| formula | space group | case | method | remark | result | observed |
|---|---|---|---|---|---|---|
| LiMg₂Sn | #8 | +4.5% shear strain between [100] and [010] | PBE | - | density of states N(E) averaged over approximately EF ± 0.2 eV 0.332 states/eV per atom; Fermi-surface average of vF 8.927 10⁵ m/s | - |
| spinel Y₂CdS₄ | - | +1.5% biaxial strain in the (001) plane | r2SCAN | - | calculated density 3.865 g/cm³; average distance from each atom to its closest neighbor 2.626 Å; d_min(S–first shell) 2.583 Å; maximum distance from S to its first-shell neighbors 2.752 Å; ε⊥ (normal to the (001) plane) -1.925 % | unstrained Y2CdS4 (spinel, Fd-3m): density = 3.94 g/cm³ (calculated from X-ray cell) |
| CoCuSb₆ | #31 | +3% uniaxial strain along [010] | PBE+D3(BJ) | - | mean atomic volume 22.6 A^3/atom | - |
| TaGa3 | I4/mmm | - | PBE | - | density of states N(E) averaged over approximately EF ± 0.2 eV 0.224 states/eV per atom; Fermi-surface average of vF 4.433 10⁵ m/s | - |
| La₄MgOS₆ | #186 | +1% uniaxial strain along [0001] | PBE0 | - | computed direct band gap 4.671 eV | - |
| ZrSiC₂ | #160 | +1.2% biaxial strain in the (0001) plane | PBEsol | - | cell length a 3.323 Å; c lattice constant 16.76 Å; calculated density 4.454 g/cm³; average distance from each atom to its closest neighbor 1.976 Å; d_min(C–first shell) 1.893 Å; maximum distance from C to its first-shell neighbors 2.118 Å | - |
| Sr2SnNbO6 | P4/mmm | - | r2SCAN | - | ΔHf -2.74 eV atom⁻¹ | - |
| Pb2SnTiO6 | I4mm | - | PBE | - | wavenumber of the lowest-lying optical phonon at the Brillouin zone centre (negative if imaginary) 31.05 cm^-1 | - |
| Pb₂ZrTiO₆ | #160 | - | PBEsol | - | ΔHf -2.47 eV atom⁻¹ | - |
| WN | #194 | +1.5% uniaxial strain along [1-100] | optB88-vdW | - | density of states N(E) averaged over approximately EF ± 0.2 eV 0.331 states/eV per atom | - |
| B2 RuAl | Pm-3m | -0.8% uniaxial strain along [001] | PBEsol | - | wavenumber of the lowest-lying optical phonon at the Brillouin zone centre (negative if imaginary) 323.2 cm^-1 | - |
| WMoS₂Te₂ | #187 | - | r2SCAN+rVV10 | - | wavenumber of the lowest-lying optical phonon at the Brillouin zone centre (negative if imaginary) 24.26 cm^-1 | - |
| ThFe₂ | #227 | - | PBEsol | - | bulk modulus B 117 GPa | - |
| LiAgS₂ | #58 | - | PBEsol | doubtful | directional harmonic mean hole mass ⟨1/mh*⟩⁻¹ 1.857 m0 | - |
| Zn₃InPAs₂ | #187 | - | PET-OMat-S (machine-learned potential) | - | mean atomic volume 21.5 A^3/atom | - |
| YLuO₃ | #167 | - | MACE-MPA-0 (machine-learned potential) | without LO-TO splitting | highest Γ-point phonon frequency 634 cm^-1 | - |
| CsAgCl₂ | #63 | - | PBEsol | - | electron effective mass 0.37 m0 | - |
| ordered PdSe₁.₅S₀.₅ | #4 | -1.5% biaxial strain in the (001) plane | rev-vdW-DF2 | - | mean atomic volume 20.8 A^3/atom | - |
| Nb | Im-3m | - | PBE | - | density of states N(E) averaged over approximately EF ± 0.2 eV 1.529 states/eV per atom; Fermi-surface average of vF 5.604 10⁵ m/s; Hill shear modulus 26.42 GPa; isotropic Young's modulus in the Voigt–Reuss–Hill (VRH) scheme 75.35 GPa; elastic stiffness c11 244.9 GPa; elastic stiffness c12 132.7 GPa | shear modulus = 38 GPa (annealed), Young's modulus = 103.07 GPa (298 K), C11 = 245.5 GPa (single crystal, 298 K), C12 = 139 GPa (bcc, single crystal) |
| fluorite-type SrCl2 | Fm-3m | - | PBE | - | mean atomic volume 29.2 A^3/atom | volume = 28.23 Å³/atom (diffraction) |
| MoSeTe | - | ultrathin sheet, +0.75% biaxial strain in its plane | rSCAN | doubtful | IP 5.17 eV | - |
| TaNiAl2 | I-4m2 | +3% uniaxial strain along [110] | rSCAN | - | density of states N(E) averaged over approximately EF ± 0.2 eV 0.719 states/eV per atom; Fermi-surface average of vF 3.258 10⁵ m/s | - |
| simple cubic Si | - | at 10 GPa | PBE | - | cell length a 2.462 Å; calculated density 3.125 g/cm³; average distance from each atom to its closest neighbor 2.462 Å; d_min(Si–first shell) 2.462 Å; maximum distance from Si to its first-shell neighbors 2.462 Å; volumetric change -7.793 % | Si (Fd-3m) at ambient pressure: density = 2.33 g/cm³ (bulk) |
| Li₂TiWO₆ | #83 | - | r2SCAN+rVV10 | - | mean atomic volume 10.5 A^3/atom | - |